Computed values

[DFT-HSE06] NaMgAs (P4/nmm, No. 129): calculated minimum vertical band gap = 1.789 eV
[DFT (LDA)] ordered Hf0.5Zr0.5Cl4 (P2, No. 3), +1.5% biaxial strain in the (001) plane, other dimensions held: calculated minimum vertical band gap = 3.422 eV
[DFT-r2SCAN] La2ScLuO6 (Pm, No. 6): calculated minimum vertical band gap = 4.023 eV
[HSE06@PBE] Ga2InN3 (R3), -0.8% uniaxial strain along [0001]: calculated minimum vertical band gap = 1.975 eV
[B3LYP] ordered GeS0.375Se0.625 (C2/m, No. 12): calculated minimum vertical band gap = 0.264 eV
[HSEsol] cubic K3Sb (Fm-3m), at 0.5 GPa: calculated minimum vertical band gap = 1.612 eV; vs experiment: K3Sb (cubic, Fm-3m): band gap = 1.4 eV (p-type photocathode)
[DFT-HSE06] AlBN2 (Imm2, No. 44), +1.6% uniaxial strain along [010]: calculated minimum vertical band gap = 4.000 eV
[GW (G0W0@PBEsol)] GaAlO3 (R3c, No. 161): calculated minimum vertical band gap = 6.615 eV; vs experiment: GaAlO3 (alloy, R-3c): band gap = 6.45 eV (film, XPS energy-loss onset)
[HSE06@PBE] PbMg5S3Se3 (Cm, No. 8): calculated minimum vertical band gap = 3.203 eV
[r²SCAN+rVV10] InAlO3 (R3c, No. 161): calculated minimum vertical band gap = 3.067 eV
[DFT (LDA)] ZrO2 (Fm-3m, No. 225): calculated minimum vertical band gap = 3.833 eV; vs experiment: ZrO2 (monoclinic, P21/c): smallest direct gap = 5.3 eV (electron energy loss spectroscopy)
[HSE06@PBE] K2AgSbS4 (Fddd, No. 70): calculated minimum vertical band gap = 2.940 eV
[PBE0@PBE] SrPbZr2O6 (I-42m, No. 121), +2% uniaxial strain along [100]: calculated minimum vertical band gap = 5.882 eV
[HSE06@PBE] MgAl2S4 (Pnma, No. 62), +2.25% biaxial strain in the (010) plane, other dimensions held: calculated minimum vertical band gap = 3.974 eV; vs experiment: unstrained MgAl2S4 (Pnma): band gap = 4.33 eV (single crystal, 13 K, optical absorption)
[GW (G0W0@PBE)] cristobalite-type BAsO4 (I-4): calculated minimum vertical band gap = 7.525 eV
[DFT-PBE] Cs2SnBrClI4 (I4mm, No. 107), -1.5% biaxial strain in the (001) plane: calculated minimum vertical band gap = 0.307 eV
[DFT-PBEsol] ordered Ga0.8Al0.2As (Imm2, No. 44), -1.5% uniaxial strain along [100]: calculated minimum vertical band gap = 0.628 eV; vs experiment: Ga0.8Al0.2As (alloy, F-43m): band gap = 1.7 eV (film, host layers of quantum well solar cell)
[GW (G0W0@PBEsol)] Pb2Sc2Se5 (P-3m1, No. 164): calculated minimum vertical band gap = 1.465 eV
[GLLB-SC] ordered In0.5Al0.5P (P3m1, No. 156): calculated minimum vertical band gap = 2.430 eV; vs experiment: In0.5Al0.5P (alloy, F-43m): smallest direct gap = 2.69 eV (film, 5 K)
[GW (G0W0@PBE)] cubic CsPbCl3, +1.6% biaxial strain in the (111) plane, other dimensions held: calculated minimum vertical band gap = 3.337 eV
[DFT-HSE06] SiGe (P-3m1) (remark: doubtful: the step to a band edge, which was taken from another method's bands, may not hold here): calculated minimum vertical band gap = 0.800 eV
[GW (G0W0@PBE)] ordered Na2AuSb0.5As0.5 (Amm2, No. 38): calculated minimum vertical band gap = 0.549 eV
[optB88-vdW] ordered Ge1.5Si1.5N4 (R3, No. 146): calculated minimum vertical band gap = 3.299 eV
[WC] geikielite (MgTiO3) (R-3, No. 148): calculated minimum vertical band gap = 3.634 eV; vs experiment: band gap = 3.7 eV (geikielite)